Computed values

Q: What does PBEsol give for PbLiOI(010) (space group C2/m) (10.1 Å film)?
A: The electron affinity is 3.2 eV.

Task: estimate the PBEsol result for Pd substituting for Ni in HfNiSi2 (space group Pmn21) (12.5% Pd).
Answer: DOS near EF (about ±0.4 eV) 0.311 states/eV per atom

Task: estimate the PBEsol result for Pt2Ti2GeSi (space group R3m).
Answer: electron effective mass m* 0.54 m_0

Q: What does PBE give for the (001) surface of rock-salt NbC (space group Fm-3m) (11.2 Å film)?
A: The WF is 3.7 eV.
In the lab, NbC (Fm-3m) shows a work function of 4.02 eV (298 K).

Task: estimate the r²SCAN result for the (11-20) surface of ScInN2 (space group R-3m) (4.9 Å film).
Answer: WF 4.1 eV

Task: estimate the PBEsol result for β-magnesium silicide(111) (18.3 Å film).
Answer: mean nearest-neighbour distance 2.715 Å, distance between the top and bottom atomic planes of the slab 16.06 Å and shortest interatomic distance 2.668 Å

Task: estimate the HSE06@PBE result for vacancy-ordered double perovskite rubidium hexachlorostannate (space group Fm-3m).
Answer: theoretical band-gap energy 3.8 eV
In the lab, it shows an optical gap of 4.42 eV (powder, diffuse reflectance).

Task: estimate the LDA result for a film, in (11-20) orientation, of WZrC2 (about 9 Å thick (on the ordered crystal's own axes)).
Answer: WF 3.7 eV

Task: estimate the PBE result for TiSi2TaC4 (space group P3m1).
Answer: unit-cell parameter a 3.210 Å and unit-cell parameter c 10.92 Å

Q: What does PBE give for CuAg2IrCo8 (space group Pm) (remark: doubtful: it includes the strain energy of another functional's geometry)?
A: The ΔEf is 0.2 eV/atom.

Q: What does PBEsol give for ordered RuGe0.5Si0.5(100) (space group P2_1) (9.5 Å film)?
A: The γ_surf is 2.1 J m-2.

Q: What does HSE06@PBE give for zinc selenate (space group P2/c)?
A: The theoretical Eg (direct) is 2.233 eV.

Task: estimate the RPBE result for the (100) surface of FeNiB2 (space group Pmn21) (7.7 Å film) (remark: doubtful).
Answer: WF 4.9 eV

Q: What does PET-OMat-S (machine-learned potential) give for Al2B2P3N (space group Imm2) (remark: doubtful: it includes the strain energy of another functional's geometry)?
A: The ΔEf is -0.3 eV/atom.

Q: What does HSEsol give for the (100) surface of Pb4SnS4Se (space group I4mm) (6.4 Å film)?
A: The theoretical Eg (direct) is 1.393 eV.

Q: What does r2SCAN+rVV10 give for a neutral Ga vacancy in a sheet of GaS (36-atom cell)?
A: The largest atomic spin magnetic moment is 0.174 μ_B.

Q: What does PBEsol give for ordered Sn0.5Ge0.5O2 (space group P2_1/c)?
A: The ΔEf is -1.7 eV/atom.

Task: estimate the HSE06 result for H4MnO2Br2 (space group C2/m).
Answer: net spin moment 0.6 μB per atom

Q: What does r²SCAN give for ordered Hf0.5Zr0.5O2(100) (space group Pmmn) (3.6 Å film) (remark: doubtful: it includes the strain energy of another functional's geometry)?
A: The γ_surf is 1.1 J m-2.

Task: estimate the r2SCAN+rVV10 result for titanium monosilicide(100) (space group Cmmm) (10.8 Å film) (remark: doubtful).
Answer: DOS near EF (about ±0.2 eV) 0.552 states/eV per atom

Task: estimate the PBE+D3(BJ) result for Zr2HgCdP3Cl3 (space group Cm).
Answer: electron effective mass m* 0.44 m_0

Q: What does r²SCAN give for the point defect Sb_{Mg} in ordered Mg0.5Zn0.5O (space group P-4m2) (1 in 8)?
A: The theoretical largest gap near EF is 2.122 eV and the theoretical gap between the highest occupied and lowest unoccupied levels is 0.000 eV.
Measurements on Mg0.5Zn0.5O (alloy) find a band gap of 4.5 eV (film, metastable solid solution).

Task: estimate the r²SCAN result for NiMgKO6I (space group P312).
Answer: unit-cell parameter a 5.184 Å, unit-cell parameter c 6.461 Å, density 3.810 g cm⁻³, mean nearest-neighbour distance 2.024 Å and shortest interatomic distance 1.893 Å

Task: estimate the PBEsol+D3(BJ) result for LaRbF4(11-20) (space group R-3m) (6.2 Å film).
Answer: ionisation energy 6.7 eV

Task: estimate the PBEsol result for the (100) surface of Hf4CN2 (space group I-4m2) (11.3 Å film).
Answer: mean nearest-neighbour distance 2.204 Å, distance between the top and bottom atomic planes of the slab 9.317 Å and shortest interatomic distance 2.147 Å

Q: What does PET-OMat-S (machine-learned potential) give for the point defect C_{N} (next to 3 Al and 1 Sc) in Al4ScYN6 (space group Cm) (1 in 18)?
A: The substitution energy is 4.3 eV.

Q: What does PBEsol give for Cs2PbSnCl6 (space group Fm-3m)?
A: The average volume per atom is 34 Å³ per atom.

Task: estimate the PBEsol result for ordered Zr0.5Ti0.5O2 (space group I4_1/a).
Answer: density 5.288 g cm⁻³, mean nearest-neighbour distance 1.895 Å, unit-cell parameter a 4.950 Å, unit-cell parameter c 10.41 Å, average distance d_avg from Zr to the 4 nearest atoms 2.141 Å and average distance d_avg from Ti to the 4 nearest atoms 1.846 Å
In experiments on Zr0.5Ti0.5O2 (orthorhombic, Pbcn), the density is 5.15 g/cm³ (theoretical density from unit cell).

Q: What does PBEsol give for the neutral point defect V_{Ti} (site 2 of 2) in PdIrTi2Si4 (space group Pm) (32-atom cell, from the pure elements)?
A: The E_form is 1.5 eV.

Q: What does PBEsol give for MoPt2-type Pt2V(010) (space group Immm) (7.6 Å film)?
A: The DOS near EF (about ±0.2 eV) is 1.123 states/eV per atom.

Task: estimate the LDA result for RuMo (space group Pm-3m) (remark: doubtful).
Answer: average volume per atom 14 Å³ per atom

Q: What does r²SCAN give for a neutral La vacancy in La3Pt3Bi4 (space group I-43d) (40-atom cell)?
A: The mean outward relaxation of the nearest neighbours around the defect is -0.045 Å and the maximum host-atom displacement Δr_max is 0.187 Å.